Simulation summary

At the HSE06@PBE level, a nanosheet of BiSb3Se4Te2 (Pm, no. 6) (1 monolayer) shows a VBM depth below vacuum of 5.8 eV.
At the WC level, BiSi15 (P1, no. 1) (far configuration) (remark: doubtful: it includes the strain energy of another functional's geometry) shows an E_int of the pair (< 0 for attraction) of 0.096 eV.
At the LDA level, Föppl-structure LiO(11-20) surface (slab thickness = 7.9 Å) (remark: doubtful: it includes the strain energy of another functional's geometry) shows a surface energy per unit area of 1.1 J/m².
At the SCAN level, P substituting for C in Si3CGe2 (I-4m2) (1 in 5) (remark: doubtful: it includes the strain energy of another functional's geometry) shows a ΔE_sub of -2.1 eV.
At the PBEsol level, a neutral vacant N site (next to 2 Al, 1 In and 3 Sc) in AlIn2N6Sc3 (Cm, no. 8) (36-atom host supercell) shows an average nearest-neighbor outward relaxation at the defect site of 0.043 angstrom and a maximum host-atom displacement Δr_max of 0.538 angstrom.
In the lab, CuO2Sc (3-layer polytype, R-3m) shows an optical gap of 3.88 eV (powder, UV-vis absorption spectra). At the PBE level, hexagonal delafossite CuO2Sc shows a calculated band gap of 2.4 eV.
According to r2SCAN+D3(BJ)-ATM+SOC, a nanosheet of beta-InSe (3 ML) has a cleavage energy of 0.2 J/m².
At the r²SCAN level, β-O7V2Zn2(1 1 0) surface (slab thickness = 15.1 Å) shows an average nearest-neighbour interatomic distance of 1.768 angstrom, a film thickness (nucleus to nucleus) of 14.43 angstrom and a shortest interatomic distance of 1.693 angstrom.
At the Stillinger-Weber (force field) level, ordered Zn0.5Hg0.5S (P-4m2, no. 115) shows an alloy formation enthalpy from the F-43m parent compounds HgS and ZnS of 15.76 meV atom⁻¹.
At the WC level, the (010) surface of TiSi (Cmmm) (12.3 Å film) shows an E_vac − EF of 3.4 eV.
According to PBE, Se substituting for S (6-fold site) in a sheet of GeBi2S2Te2 (1 in 8) (remark: doubtful) has an electron affinity χ of 5.1 eV.
According to PBE, MnSnGe (P4/nmm) (remark: not the ground state) has a minimum optical phonon frequency ω_min at the Γ point (imaginary modes negative) of -43.74 cm⁻¹.
According to r2SCAN+D3(BJ), β-Mg2Si(1 1 0) surface (slab thickness = 11.2 Å) has an electron affinity χ of 3.5 eV.
At the SevenNet-l3i5 (machine-learned potential) level, Al3Ni(11-20) surface (R-3m, no. 166) (slab thickness = 5.7 Å) shows a surface energy per unit area of 1.2 J/m².
As measured, FeH2O2 (P-3m1) has a = 3.262, c = 4.596 Å (hexagonal) and a density of 3.4 g/cm³ (hexagonal, 298 K). According to rev-vdW-DF2, brucite-type FeH2O2 has an a-axis length of 3.170 angstrom, a lattice parameter c of 4.613 angstrom, a density of 3.716 g/cc, an average nearest-neighbour interatomic distance of 1.209 angstrom and a mean interlayer spacing ⟨d⟩ of 4.613 angstrom.
At the LDA level, MgPb4S2Se4Sn (P2/m, no. 10) (remark: doubtful: the cell and its end members may not have kept one structure) shows an alloy formation enthalpy from the P2/m parent compounds MgPb4SnS6 and MgPb4SnSe6 of 11.06 meV atom⁻¹.
According to WC, L10 CuNi has a D(E) averaged from about 0.2 eV below to about 0.2 eV above EF of 1.466 states/eV per atom and a ⟨vF⟩ of 2.484 10⁵ m/s.
At the PBE level, a film, in (100) orientation, of Au2CuPt3 (with a thickness of about 9 Å, orientation given in the ordered crystal's own axes) shows an a-axis length of 2.816 angstrom, a b-axis lattice constant of 7.788 angstrom, an average nearest-neighbour interatomic distance of 2.699 angstrom and a thickness between the outermost atoms of 7.274 angstrom.
According to PBEsol, MnBiFeRuO6 (R3) (remark: not the ground state) has a volume per atom of 11 Å3/atom.
At the PBE level, HfNbO8TiV (Pmmm, no. 47) shows a magnetic moment per atom of 0.1 μB/atom.
According to HSE06, the (11-20) surface of CuPt-ordered InGaSb2 (R3m) (6.8 Å film) has a VBM depth below vacuum of 5.0 eV.
According to PBEsol, a neutral vacant Ga site (site 4 of 5) in ordered GaP0.2As0.8 (Cm, no. 8) (30-atom host supercell, chemical potentials taken from the elemental phases) has an energy of formation of 3.1 eV.
At the r2SCAN+D3(BJ) level, a nanosheet of ordered AlTe0.5Se0.5 (R3m, no. 160) (1 monolayer) (remark: doubtful) shows an electron affinity χ of 3.7 eV.
According to PBE, a Zr-for-Er substitution in ErFe4Y (F-43m, no. 216) (sublattice concentration 1/4) has an a-axis length of 7.209 angstrom, an average distance from the dopant site to its 16 nearest neighbors of 2.997 angstrom and a relative change in volume per atom of -1.022 %.